First-principles data

According to PBEsol, SiTe2 in I-42d has a calculated band-gap energy of 0.72 eV. According to HSE06, ReHf<sub>2</sub>S<sub>3</sub>Te<sub>3</sub> in P3m1 (remark: doubtful: it includes the strain energy of another functional's geometry) has a heat of formation of -0.84 eV atom⁻¹. At the PBEsol level, gamma-TaNO (-2.4% (001) biaxial strain) (remark: without LO-TO splitting) shows a highest Γ-point phonon frequency of 1003 cm^-1. When unstrained TaNO (P21/c) is measured, the highest zone-centre phonon is 835 cm⁻¹ (powder, Raman at ambient conditions). At the PET-OMat-S (machine-learned potential) level, GaIn<sub>2</sub>Co<sub>6</sub>Sc<sub>3</sub> in C2/m (remark: without LO-TO splitting) shows a highest Γ-point phonon frequency of 269 cm^-1.